crystal, symmetry, case, functional, remark, result, measured
ScZr4Mg, Cmmm, -, r2SCAN+rVV10, -, calculated band gap E_g 0.00 eV, -
rhombohedral BaSnF6 (barium hexafluorostannate), R-3m, +2% uniaxial strain parallel to [11-20], DFT-HSE06, -, calculated band gap E_g 7.61 eV, -
CaAs2O6, P-31m, -, DFT-HSE06, -, calculated band gap E_g 5.65 eV, -
Y2Se3, C2/m, +1.5% biaxial strain in the (001) plane, PET-OMat-S (machine-learned potential), -, lowest zone-center optical phonon frequency (negative if imaginary) 69.77 cm-1, -
AlSc3O6, R3, -, HLE16, doubtful, m_e* 3.03 m0, -
CaMnF6, R-3, -1.5% uniaxial strain along [0001], SevenNet-l3i5 (machine-learned potential), -, volume per atom 16.6 A^3/atom, -
tetragonal MnPt, P4/mmm, "+1.6% strain along [001], no Poisson relaxation", DFT-PBEsol, -, net spin moment 0.00 μB/atom, -
La3C, R-3m, -, DFT-PBEsol, -, "elastic modulus C13 12.44 GPa; elastic modulus C33 30.35 GPa; elastic modulus C44 5.06 GPa; direction-averaged Drude plasma frequency 3.455 eV; ab-plane unscreened plasma frequency 3.574 eV; ħω_p,c 3.203 eV", -
COTe, R3m, -, HSE06+BSE, -, electron–hole binding energy of the lowest direct excitonic state 2.633 eV; E_opt (first bright exciton) 3.352 eV, -
cubic NiIr, Pm-3m, -, DFT-HSE06, -, Voigt-Reuss-Hill Poisson ratio ν_VRH 0.368, -
orthorhombic BeCdSSe, Pmn2_1, +1.6% (001) biaxial strain, DD-r2SCANH, -, calculated lowest direct bandgap 3.491 eV, -
triclinic Al4Se3SH4, P1, -, optB88-vdW, -, hole effective mass (harmonic mean over directions) 2.351 m0, -
monoclinic GaSc, P2_1/m, -, DFT-HSE06, -, calculated band gap E_g 0.00 eV, -
3R-tantalum diselenide, -, -, HSEsol, -, density of states N(E) averaged over approximately E_F ± 0.2 eV 0.639 states/eV per atom; Fermi-surface average of v_F 3.345 10⁵ m/s, -
tetragonal AlCd2NaS4, I-42m, -, DFT-r2SCAN, -, calculated lowest direct bandgap 2.558 eV, -
orthorhombic RbCsSbF5, Amm2, -, DFT-r2SCAN, -, longest center-to-vertex distance in the Rb coordination polyhedron 3.488 Å, -
tetragonal PbRh4Sr4Si3, I4mm, -, PET-MAD-S 1.6 (machine-learned potential), doubtful: it relaxed to a cell whose proportions differ from the given one's by over 8%, volume per atom 23.9 A^3/atom, -
monoclinic AgNCO, P2_1/m, -, r2SCAN+D3(BJ), -, volume per atom 14.2 A^3/atom, volume = 14.89 Å³/atom (diffraction)
Cs2ZrBr3Cl3, P1, -, DFT-PBEsol, -, transverse wave speed c_T in a polycrystalline solid 1.129 km s⁻¹; Θ_D (elastic) 117.5 K, -
monoclinic In4AgSb, C2/m, -, DFT-PBEsol, -, ΔH_f 0.07 eV atom⁻¹, -
trigonal Nb2TiSi2C5, P3m1, in the ZrNb2Si2C5 lattice, DFT-HSE06, -, calculated band gap E_g 0.00 eV, -
cubic Cu4RhNb, F-43m, P = 9 GPa, HSE12, -, calculated band gap E_g 0.00 eV, -
LiNaCl2, I-42d, -, TASK, -, hole effective mass (harmonic mean over directions) 2.344 m0, -
rhombohedral Pt3MgSe8, R-3m, -, BEEF-vdW, -, calculated band gap E_g 0.00 eV, -